DFT results

At the r2SCAN+rVV10 level, ordered GeSe₀.₈S₀.₂ (Pnma) shows a cell volume per atom of 23 A^3/atom. At the DFT-r2SCAN level, TiSi3 (P21/m) shows a cell volume per atom of 15 A^3/atom. At the DFT-r2SCAN level, TiRu2 (P-1) shows a cell volume per atom of 14 A^3/atom. According to r2SCAN+rVV10, BaBiIn₂Sb (R-3m) has a cell volume per atom of 36 A^3/atom. At the DFT-r2SCAN level, Al₁₅C₁₂Fe (R3m) shows a cell volume per atom of 12 A^3/atom. According to HSEsol, CuLiTe (F-43m) has a cell volume per atom of 18 A^3/atom. According to r2SCAN+U, GeLi₂Mn₃O₆ (P31m) has a cell volume per atom of 12 A^3/atom. According to r2SCAN+rVV10, LaHfSbO5 (P21/c) has a cell volume per atom of 15 A^3/atom. According to DFT-r2SCAN, Mn3Ga (Pm-3m) has a cell volume per atom of 14 A^3/atom. According to DFT-r2SCAN, Ag₂O₅PtZr (Cmcm) has a cell volume per atom of 14 A^3/atom. According to r2SCAN+U, CrGa₂O₅ (P-1) has a cell volume per atom of 11 A^3/atom. At the r2SCAN+rVV10 level, PtTiTe3 (R3m) shows a cell volume per atom of 25 A^3/atom. According to DFT-r2SCAN, Ba₃CaGeN₄ (P-62c) has a cell volume per atom of 24 A^3/atom. At the r2SCAN+rVV10 level, AlGaSTe (P6₃mc) shows a cell volume per atom of 26 A^3/atom. According to DFT-r2SCAN, BCoRe (Pnma) has a cell volume per atom of 10 A^3/atom. Experimentally, BCoRe (Pnma) has a volume of 9.94 Å³/atom (diffraction). At the DFT-r2SCAN level, CuRuO3 (P1) shows a cell volume per atom of 10 A^3/atom. According to DFT-r2SCAN, CuNi₂ (P-3m1) has a cell volume per atom of 11 A^3/atom. According to DFT-r2SCAN, LuTe₂ (C2/m) has a cell volume per atom of 32 A^3/atom. According to r2SCAN+rVV10, As₄Cd₄Sn (P-43m) has a cell volume per atom of 27 A^3/atom. According to DFT-r2SCAN, Gd₄O₇Pd (C2/m) has a cell volume per atom of 14 A^3/atom. According to DFT-r2SCAN, Cu₂PtTi (P2₁/m) has a cell volume per atom of 14 A^3/atom. According to r2SCAN+rVV10, Ni3GeS5 (P21) has a cell volume per atom of 17 A^3/atom. At the r2SCAN+U level, AlNiO₂ (C222) shows a cell volume per atom of 12 A^3/atom. According to r2SCAN+rVV10, La₂O₅Sb (P-1) has a cell volume per atom of 16 A^3/atom. At the DFT-r2SCAN level, Gd₂MgO₄ (P6₃/mmc) shows a cell volume per atom of 14 A^3/atom. At the DFT-r2SCAN level, U3N5 (P-1) shows a cell volume per atom of 14 A^3/atom. According to DFT-r2SCAN, CMoTa (P4/nmm) (nonmagnetic calculation) has a cell volume per atom of 13 A^3/atom. According to DFT-r2SCAN, Ga₃O₆Zr (P2₁/c) has a cell volume per atom of 11 A^3/atom. According to r2SCAN+rVV10, MoO₈V₂ (P-1) has a cell volume per atom of 13 A^3/atom. In the lab, MoO8V2 (Cmm2) shows a volume of 13.18 Å³/atom (diffraction). According to r2SCAN+U, GeNiO₅Ru (P-1) has a cell volume per atom of 10 A^3/atom. According to DFT-r2SCAN, LiFeCr4S8 (F-43m) has a cell volume per atom of 18 A^3/atom. According to r2SCANh, B₂Be₁₉C₉ (P6₃mc) has a cell volume per atom of 7 A^3/atom.